DFT results

According to LDA, PbSnSSe in Cm has a θ_D^el of 189.3 K.
At the HSE06 level, orthorhombic ordered Cd0.75Zn0.25Te in Amm2, #38 shows a ΔH_f of -0.6 eV per atom.
According to rSCAN, monoclinic MgAgGaTe3 in Cm, #8 (remark: doubtful: it includes the strain energy of another functional's geometry) has a ΔH_f of -0.5 eV per atom.
According to r2SCAN, orthorhombic ordered AlAs0.25Sb0.75 in Pmm2, #25 (remark: doubtful) has a hole effective mass (harmonic mean over directions) of 0.222 m₀.
At the HSE06 level, tetragonal PbWO4 in I41/a, #88 (in the CaWO4 lattice) shows a calculated smallest direct gap of 3.865 eV. As measured, unstrained PbWO4 (I41/a) has an optical gap of 4.2 eV (room-temperature reflectance maximum).
At the Hartree-Fock level, trigonal ordered Rb0.5K2.5P in P3m1, #156 (+1.5% (0001) biaxial strain) shows a calculated E_g of 5.1 eV.
According to LDA, Ga2Al2N3P in P3m1 (+0.8% biaxial strain in the (0001) plane) has an electronic DOS in a window of about ±0.2 eV centered on the Fermi energy of 0.047 states/eV per atom, an energy relative to the unstrained structure of 1.570 meV atom⁻¹ and an average of the two in-plane principal stresses (tension taken as positive) of 2.474 GPa.
According to GAM, monoclinic In3GaN2As2 in Cm, #8 (-1% (010) biaxial strain) has a minimum optical phonon frequency ω_min at the Γ point (imaginary modes negative) of 52.74 cm^-1.